{"compound": "SnSSe", "space_group": "P3m1", "system": "uniaxial [1-100] strain of +1.2%", "method": "PBEsol+D3", "calculated VBM–CBM gap [eV]": 0.49, "observed": "SnSSe (alloy, P-3m1): band gap 1.59 eV (nanostructure, diffuse reflectance)"}
{"compound": "ZnGePAs", "space_group": "R3m", "method": "SCAN", "N(E) within ~0.2 eV of E_F [states/eV per atom]": 0.200, "average band velocity magnitude at E_F [10⁵ m/s]": 4.287}
{"compound": "KYS2", "space_group": "R-3m", "system": "+1% uniaxial strain along [11-20]", "method": "LAK", "m_h* (harmonic average over directions) [m0]": 0.643}
{"compound": "TaTiAl6", "space_group": "C2/m", "method": "DFT (PBE)", "N(E) within ~0.2 eV of E_F [states/eV per atom]": 0.305}
{"compound": "rutile HfO2", "space_group": "P42/mnm", "method": "DFT (r2SCAN)", "atomic volume [Å³/atom]": 12.6, "observed": "HfO2 (P21/c): volume 11.53 Å³/atom (diffraction)"}
{"compound": "HfSnS3Se", "system": "2D form", "method": "DFT-LDA", "calculated VBM–CBM gap [eV]": 0.00}
{"compound": "W2MoO9", "space_group": "Cmmm", "method": "DFT (r2SCAN)", "calculated E_g^dir [eV]": 1.336}
{"compound": "Ag5In4Sn", "space_group": "Cm", "method": "PET-MAD-S 1.6 (machine-learned potential)", "atomic volume [Å³/atom]": 21.4}
{"compound": "B12GeC2", "space_group": "Cm", "system": "uniaxial [001] strain of +2.4%", "method": "rev-vdW-DF2", "remark": "doubtful", "m_h* (harmonic average over directions) [m0]": 0.685}
{"compound": "Ge2PbC3", "space_group": "P3m1", "method": "DFT (r2SCAN)", "N(E) within ~0.2 eV of E_F [states/eV per atom]": 0.143}
{"compound": "rock-salt lead selenide", "space_group": "Fm-3m", "system": "-0.5% biaxial strain parallel to (111)", "method": "DFT (PBEsol)", "atomic volume [Å³/atom]": 28.3, "observed": "unstrained PbSe (Fm-3m): volume 28.45 Å³/atom (120 K, diffraction)"}
{"compound": "lutetium niobate", "space_group": "P21", "method": "DFT (PBEsol)", "remark": "without LO-TO splitting", "top zone-centre optical mode [1/cm]": 762}
{"compound": "GaAl2AsSb2", "space_group": "P3m1", "method": "DFT-LDA", "m_h* (harmonic average over directions) [m0]": 0.128, "Voigt–Reuss–Hill shear modulus [GPa]": 34.25, "Hill-averaged Young's modulus [GPa]": 86.51, "single-crystal elastic constant C11 [GPa]": 112.5, "single-crystal elastic constant C12 [GPa]": 37.47}
{"compound": "zincblende barium sulfide", "method": "DFT (PBEsol)", "formation energy from the elements [eV per atom]": -1.86, "observed": "BaS (cubic, Fm-3m): formation enthalpy -463.6 kJ/mol, or -2.402 eV/atom (298 K)"}
{"compound": "BAlP2", "space_group": "P-4m2", "method": "MACE-MPA-0+D3(BJ) (machine-learned potential)", "bulk modulus B_0 [GPa]": 84}
{"compound": "cubic perovskite STO", "system": "uniaxial [111] strain of +0.5%", "method": "DFT (PBEsol)", "atomic volume [Å³/atom]": 11.9, "observed": "unstrained SrTiO3 (Pm-3m): volume 11.85 Å³/atom (diffraction)"}
{"compound": "LiCdH2", "space_group": "P4/mmm", "method": "DFT (r2SCAN)", "atomic volume [Å³/atom]": 11.9}
{"compound": "ordered Ge0.5Si0.5C", "space_group": "P3m1", "system": "+3.6% biaxial strain parallel to (11-20)", "method": "MACE-MPA-0 (machine-learned potential)", "lowest optical-branch frequency at the BZ center (negative for an imaginary mode) [1/cm]": 189.3}
{"compound": "PbSrHf2O6", "space_group": "Pmm2", "method": "MACE-MPA-0 (machine-learned potential)", "formation energy from the elements [eV per atom]": -3.13}
{"compound": "AuInSn", "space_group": "Amm2", "method": "PET-OMAD-S (machine-learned potential)", "formation energy from the elements [eV per atom]": -0.20}
{"compound": "rock-salt lithium chloride", "method": "DFT (r2SCAN)", "atomic volume [Å³/atom]": 16.8, "observed": "volume 17.00 Å³/atom (diffraction)"}
{"compound": "Sr2TiCrO6", "space_group": "P4/mmm", "system": "-2.25% equibiaxial strain in (001), other strain components zero", "method": "DFT (PBE)", "N(E) within ~0.2 eV of E_F [states/eV per atom]": 0.286, "electron spin polarization in an energy window around E_F [%]": 97.31, "maximum local spin moment [μ_B]": 1.820, "energy relative to the unstrained structure [meV/atom]": 17.03, "half-trace of the in-plane stress tensor (compression negative) [GPa]": -10.61}
{"compound": "BaPbSn2O6", "space_group": "I-42m", "method": "SevenNet-0 (machine-learned potential)", "atomic volume [Å³/atom]": 14.4}
{"compound": "Sc2GeSiO7", "space_group": "Cm", "method": "SevenNet-0+D3(BJ) (machine-learned potential)", "atomic volume [Å³/atom]": 12.1}
{"compound": "Al2PAs", "space_group": "Cm", "method": "DFT (PBE)", "bulk modulus B_0 [GPa]": 75}
{"compound": "TaMoC2", "space_group": "P-3m1", "system": "in the unit cell of TaNbC2", "method": "revTPSS", "N(E) within ~0.2 eV of E_F [states/eV per atom]": 0.605, "average band velocity magnitude at E_F [10⁵ m/s]": 3.484}
{"compound": "AuAl", "space_group": "Fd-3m", "method": "DFT-LDA", "remark": "without LO-TO splitting", "top zone-centre optical mode [1/cm]": 221}
{"compound": "TiNbCl6", "space_group": "Fm-3m", "system": "at a pressure of 4 GPa", "method": "LAK", "N(E) within ~0.2 eV of E_F [states/eV per atom]": 0.637}
{"compound": "LiAlTaP3", "space_group": "Ama2", "method": "DFT (r2SCAN)", "calculated VBM–CBM gap [eV]": 0.00}
{"compound": "β-silver aluminate", "system": "at a pressure of 8 GPa", "method": "optB88-vdW", "atomic volume [Å³/atom]": 12.3, "observed": "AgAlO2 (Pna21) at ambient pressure: volume 12.73 Å³/atom (diffraction)"}
{"compound": "ordered In0.25Ga0.75Se0.25S0.75", "space_group": "P3m1", "system": "+1.6% biaxial strain parallel to (0001)", "method": "PBE+D3(BJ)", "remark": "without LO-TO splitting", "top zone-centre optical mode [1/cm]": 327}
{"compound": "PtCu5Al6", "space_group": "Pmmm", "method": "r²SCAN+SOC", "remark": "doubtful: it includes the strain energy of another functional's geometry", "formation energy from the elements [eV per atom]": -0.34}